{"compound": "CoNiSi4", "space_group": "R-3m, rhombohedral", "system": "neutral Si-on-Co antisite, 24-atom cell, from the pure elements", "method": "MACE-MPA-0 (machine-learned potential)", "formation enthalpy [eV]": 3.4}
{"compound": "C2GeSi2Sn", "space_group": "P3m1, trigonal", "system": "B-on-C substitution (next to 4 Si), 1 in 8", "method": "PBEsol", "ΔE_sub [eV]": -0.8}
{"compound": "ZrTiGe2", "space_group": "P-6m2", "system": "(11-20) surface, 4.0 Å film", "method": "PET-OMat-S (machine-learned potential)", "surface energy per unit area [J/m2]": 1.6}
{"compound": "hcp Ag", "space_group": "P63/mmc", "system": "neutral Ag vacancy, 36-atom cell, from the pure elements", "method": "PBEsol", "formation enthalpy [eV]": 1.0, "experimental value": "Ag (fcc, Fm-3m): vacancy formation energy 1.1 eV"}
{"compound": "brookite titanium(IV) oxide(0 1 0) surface", "system": "4.6 Å film", "method": "PBE", "mean nearest-neighbor separation [Å]": 1.829, "slab thickness between the outermost nuclei [Å]": 3.969, "minimum distance between any two atoms [Å]": 1.815}
{"compound": "yttrium(III) fluoride", "space_group": "P-3m1, trigonal", "method": "PET-OMAD-S (machine-learned potential)", "V/N [Å3/atom]": 14, "experimental value": "YF3 (Pnma): volume 11.95 Å³/atom (diffraction)"}
{"compound": "CuNi(0 0 1) surface", "space_group": "P4/nmm, tetragonal", "system": "7.0 Å film", "method": "WC", "magnetization M [Bohr magnetons per atom]": 0.2}
{"compound": "Ge2MoSi4W2", "space_group": "C2/m, monoclinic", "method": "r2SCAN", "density of states within about 0.2 eV of the Fermi energy [states/eV per atom]": 0.085}
{"compound": "PtNiGeSi", "space_group": "Pmn21", "system": "(100) surface, 7.1 Å film", "method": "WC", "density of states within about 0.2 eV of the Fermi energy [states/eV per atom]": 0.455}
{"compound": "GaN3Sc2(10-10) surface", "space_group": "P-3m1, trigonal", "system": "5.5 Å film", "method": "PW91", "calculated smallest valence-to-conduction band gap at the same k-point [eV]": 2.177}
{"compound": "CdHg2Se3", "space_group": "P3m1", "system": "(11-20) surface, 8.7 Å film", "method": "PBEsol", "VBM depth below vacuum [eV]": 5.4}
{"compound": "HfSe6SnZr", "system": "neutral vacant Hf site in a sheet, 36-atom cell", "method": "PBE", "total spin moment m_s of the cell [Bohr magnetons]": 1.973, "maximum spin magnetic moment on a single atom [Bohr magnetons]": 0.317}
{"compound": "B2 CoHf(1 1 0) surface", "system": "11.2 Å film", "method": "PBE", "mean nearest-neighbor separation [Å]": 2.643, "slab thickness between the outermost nuclei [Å]": 8.982, "minimum distance between any two atoms [Å]": 2.524}
{"compound": "B4N3P", "space_group": "Cm, monoclinic", "method": "PBEsol", "remark": "without LO-TO splitting", "top zone-centre optical mode [cm^-1]": 1374}
{"compound": "rock salt sodium hydride", "method": "r2SCAN", "average ε_∞": 2.881}
{"compound": "MoS2Se2W", "space_group": "P-6m2, hexagonal", "system": "neutral Se self-interstitial, 24-atom cell, from the pure elements", "method": "PET-OMat-S (machine-learned potential)", "remark": "doubtful: it includes the strain energy of another functional's geometry", "formation enthalpy [eV]": 4.3}